Computed values

| Compound | Space group | System | Method | Remark | Computed Eg [eV] | measured |
|---|---|---|---|---|---|---|
| barium bismuth oxide (Ba2Bi2O7) | C2/m, No. 12 | -3.6% biaxial strain parallel to (010), zero out-of-plane strain | GW (G₀W₀@r²SCAN) | - | 3.12 | - |
| Rh-Cu-Al compound RhCu4Al5 | C2/m, No. 12 | +4.5% (010) biaxial strain | DFT-PBEsol | - | 0.00 | - |
| Cd2Al2Se3Te2 | P-3m1 | +1.5% biaxial strain in the (0001) plane | r²SCAN0 | - | 2.82 | - |
| Hf3Zr3S2Se10 | Cm, No. 8 | - | HSE06+D3(BJ) | - | 1.16 | - |
| CuSO4 | I-4 | on the lattice of AgSO4 | evGW0@r²SCAN | doubtful: the cells may be in different spin or electronic states, so their differences needn't come from the stated change | 4.70 | - |
| SrGa2AsPO7 | R3 | - | hybrid DFT (HSE06) | - | 5.02 | - |
| Nb2AsP | Cm | - | AM05 | - | 0.00 | - |
| Zr-Rh-Pd-Al compound Zr3Rh2PdAl3 | P-62m, No. 189 | - | r²SCAN-L | - | 0.00 | - |
| C2H8NO2P | P21/c, No. 14 | - | r²SCAN+D3(BJ) | - | 5.69 | - |
| Pb3Cd3S2Se4 | P-3m1, No. 164 | - | optB88-vdW | doubtful: the gap is so narrow that the bands may be crossed or inverted | 0.14 | - |
| cesium rubidium cadmium fluoride (CsRb2CdF5) | Immm, No. 71 | - | r²SCAN0 | - | 7.40 | - |
| monoclinic Ga2S3 | - | - | DFT-PBEsol | - | 1.64 | band gap = 2.8 eV |
| Sn3Be2Se4Te | R3m, No. 160 | cell parameters taken from Cd3Be2Se4Te | DFT-PBEsol | - | 0.00 | - |
| Ti-Ni-Au compound TiNi3Au2 | Cmmm, No. 65 | - | hybrid DFT (HSE06) | - | 0.00 | - |
| MoTiSe2Te2 | P3m1 | at 1.5 GPa | rev-vdW-DF2 | - | 0.00 | - |
| N | R-3c | +1.2% shear strain between [1-100] and [11-20] | HSE06+D3(BJ) | - | 9.38 | N2 (Pa-3): optical gap = 8.5 eV (film, 6 K, VUV absorption) |
| PbGe3C2 | P3m1, No. 156 | -0.75% (11-20) biaxial strain | hybrid DFT (HSE06) | - | 0.00 | - |
| Y4SeTe5 | C2/m | +1.2% biaxial strain in the (010) plane | hybrid DFT (HSE06) | - | 0.36 | - |
| Ta3B4 | Immm | +0.75% uniaxial strain along [001] | DFT (r2SCAN) | - | 0.00 | - |
| Nb-In-Sn compound Nb2InSn3 | Fdd2, No. 43 | - | HISS+SOC | - | 0.00 | - |
| C6Br4O6Ru2 | C2/m, No. 12 | +3.6% shear deformation between [100] and [010] | HSE06+D3 | - | 3.55 | - |
| cesium lithium zirconium fluoride (CsLiZrF6) | P312, No. 149 | - | vdW-DF-cx | - | 6.99 | - |
| HfTiVTa2C5 | Pm, No. 6 | +0.8% (001) biaxial strain | hybrid DFT (HSE06) | - | 0.00 | - |
| corundum-type Mg4Ta2O9 | - | - | DFT (LDA) | - | 4.18 | - |
| potassium tantalum selenide (KTaSe2) | P63/mmc, No. 194 | - | hybrid DFT (HSE06) | - | 1.10 | - |
| LuVPO | Pmma | +2% biaxial strain in the (100) plane | HSEsol | - | 1.03 | - |
| Co-Ni compound Co2Ni3 | I4/mmm, No. 139 | - | PBEsol+DMFT | - | 0.00 | - |
| Au-Cu-Zn compound AuCuZn2 | Pmmn, No. 59 | -2.4% (001) biaxial strain | hybrid DFT (HSE06) | - | 0.00 | - |
| half-Heusler YNiBi | F-43m | +1% biaxial strain in the (001) plane | GW (G₀W₀@PBE) | - | 0.54 | - |
| barium copper oxide (BaCu2O2) | I41/amd, No. 141 | uniaxial strain ε = +3% along [001] | B3PW91 | - | 3.36 | - |
| ordered TaMoS3.5Te0.5 | P3m1, No. 156 | uniaxial strain ε = +1% along [1-100] | HSE06+D3(BJ) | - | 0.00 | - |
| Ba-Ir-Au-In compound Ba2IrAuIn4 | Amm2, No. 38 | - | DFT (r2SCAN) | - | 0.00 | - |